DFT results

Crystal & Symmetry & Case & Method & Remark & Result & expt. \\
\hline
HfZrBr$_{6}$Cl$_{2}$ & No. 1 & - & PW91 & doubtful: it includes the strain energy of another functional's geometry & formation energy referenced to the P2 phases of HfZrCl$_{8}$ and HfZrBr$_{8}$ -0.381 meV per atom & - \\
chalcopyrite AgGaS2 & I-42d & - & PBE+D3(BJ) & doubtful: it includes the strain energy of another functional's geometry & formation energy -0.59 eV atom⁻¹ & formation enthalpy = -302.8 kJ/mol, or -0.7846 eV/atom (298 K, EMF) \\
Ge$_{3}$Sn & No. 115 & point defect Al$_\text{Ge}$ (next to 4 Ge), 16.7% Al & DFT (r2SCAN) & - & DOS within ~0.4 eV of E$_{F}$ 0.329 states/eV per atom & - \\
PtNiGeSi & - & (010)-oriented film, about 12 Å thick, with Pd for the outermost Pt & DFT-PBE & - & electron work function 4.29 eV & - \\
GeBiSbTe4 & R3m & - & DFT (LDA) & - & calculated direct gap E$_{g}$,dir 0.277 eV & GeBiSbTe4 (trigonal, R-3m): band gap = 0.2 eV \\
zincblende cadmium telluride & - & point defect Cl$_\text{Te}$, 1 in 16 & PET-OMat-S (machine-learned potential) & - & energy of substitution -0.43 eV & - \\
GeSi$_{2}$O$_{6}$ & No. 5 & point defect N$_\text{O}$ (site 1 of 3), 4.17% N & HSE06@PBE & - & calculated highest occupied to lowest unoccupied eigenvalue gap 3.081 eV; net spin magnetisation per cell 1 μ_B; maximum atom-resolved spin moment 0.297 μ_B & - \\
VWN2 & Imm2 & (100) surface, 4.2 Å film & DFT-PBEsol & - & DOS within ~0.2 eV of E$_{F}$ 0.895 states/eV per atom & - \\
HfZrN2 & Pmmn & (100) surface, 7.9 Å film & DFT-PBEsol & - & γ$_{surf}$ 2.82 J/m^2 & - \\
ditungsten boride & No. 140 & neutral point defect H$_\text{i}$, 24-atom cell & DFT-PBE & - & DOS within ~0.4 eV of E$_{F}$ 0.519 states/eV per atom & - \\
FeNi & No. 166 & (11$\bar{2}$0)-oriented surface, 8.8 Å film & DFT-PBE & - & magnetic moment 1.72 Bohr magnetons per atom & - \\
magnesium dichloride & No. 51 & freestanding sheet, 3 layers & r²SCAN+D3(BJ) & - & harmonic mean of the directional hole effective masses 1.074 m_e & - \\
SrHfRu2Ge2 & Pmn21 & (100) surface, 8.8 Å film & PET-OMat-S (machine-learned potential) & - & γ$_{surf}$ 1.05 J/m^2 & - \\
B3P2N & Cmc21 & - & DFT-PBE & - & static dielectric constant 9.3 & - \\
InGaSe$_{2}$ & No. 156 & freestanding sheet, 2 layers & r²SCAN+D3(BJ) & - & ionisation energy 5.97 eV & - \\
lanthanum oxyiodide & No. 129 & - & DFT (LDA) & - & calculated largest gap near E$_{F}$ 3.560 eV; calculated highest occupied to lowest unoccupied eigenvalue gap 3.560 eV & optical gap = 4.82 eV (powder, diffuse reflectance edge) \\
W2MoCrN4 & P-3m1 & O substituting for N (next to 3 Cr and 3 W), 6.25% O & TPSS & doubtful & DOS within ~0.4 eV of E$_{F}$ 0.515 states/eV per atom & - \\
MgCdSn$_{2}$O$_{6}$ & No. 146 & point defect Ga$_\text{Sn}$ (site 1 of 2), 1 in 8 & SevenNet-l3i5+D3(BJ) (machine-learned potential) & - & energy of substitution 0.78 eV & - \\
Ga4P2NAs & Pm & - & DFT-PBE & - & avg. distance from P to its 4 NNs 2.374 Å; avg. distance from N to its 4 NNs 2.082 Å & - \\
4H-germanium & - & neutral point defect Cu$_\text{i}$, 32-atom cell, from the pure elements & SCAN & doubtful: it includes the strain energy of another functional's geometry & defect formation energy 1.75 eV & - \\
La$_{5}$Sb$_{3}$ & No. 193 & point defect As$_\text{Sb}$, 1 in 12 & DFT-PBE & - & energy of substitution -0.14 eV & - \\
Ta & Im-3m & Zr substituting for Ta, 1 in 32 & PET-MAD-S 1.6 (machine-learned potential) & - & energy of substitution 0.38 eV & - \\
ilmenite-type ZnTiO3 & R-3 & (0001) surface, 4.6 Å film & HSEsol & - & calculated direct gap E$_{g}$,dir 4.853 eV & bulk ZnTiO3 (R-3): band gap = 3.06 eV \\
RuVO$_{4}$ & No. 65 & (010)-oriented surface, 6.6 Å film & DFT (LDA) & - & avg. NN distance r$_{NN}$ 1.822 Å; vertical distance between the film's topmost and bottommost nuclei 6.437 Å; shortest nearest-neighbor distance 1.701 Å & - \\
Na$_{3}$I$_{2}$Br & No. 187 & (11$\bar{2}$0)-oriented surface, 8.6 Å film & DFT (LDA) & - & electron affinity (EA) 2.95 eV & - \\
AlBP2 & P3m1 & (11-20) surface, 13.9 Å film & DFT-PBE & - & calculated direct gap E$_{g}$,dir 0.739 eV & - \\
Al$_{3}$PAs$_{2}$ & No. 119 & neutral point defect V$_\text{P}$, 30-atom cell & DFT (r2SCAN) & - & net spin magnetisation per cell 0.999 μ_B; maximum atom-resolved spin moment 0.047 μ_B & - \\
W$_{3}$MoS$_{4}$Te$_{4}$ & No. 6 & point defect P$_\text{S}$ (site 2 of 4), 1 in 8 & PET-OMat-S (machine-learned potential) & doubtful: it includes the strain energy of another functional's geometry & energy of substitution 1.34 eV & - \\
AlVSe$_{4}$ & No. 82 & neutral point defect Al$_\text{V}$, under +1.2% of biaxial strain in the (001) plane, 30-atom cell & DFT-PBEsol & - & mean outward relaxation of the nearest neighbours around the defect 0.120 Å; maximum displacement of a host atom from its unrelaxed position 0.163 Å & - \\
TiCoSi & No. 157 & - & vdW-DF-C09 & - & DOS within ~0.4 eV of E$_{F}$ 0.698 states/eV per atom & - \\
Ti3Co3Ge2Si & P-62m & - & MACE-MPA-0 (machine-learned potential) & - & G$_{Hill}$ 71.06 GPa; polycrystalline Young's modulus (Hill) 188.6 GPa; C11 256.6 GPa; C12 119.0 GPa; C13 162.7 GPa; C33 236.4 GPa & - \\
HfSnS2Se2 & P2/m & sheet, 2 layers & PBE+D3(BJ) & doubtful & DOS within ~0.2 eV of E$_{F}$ 0.133 states/eV per atom & - \\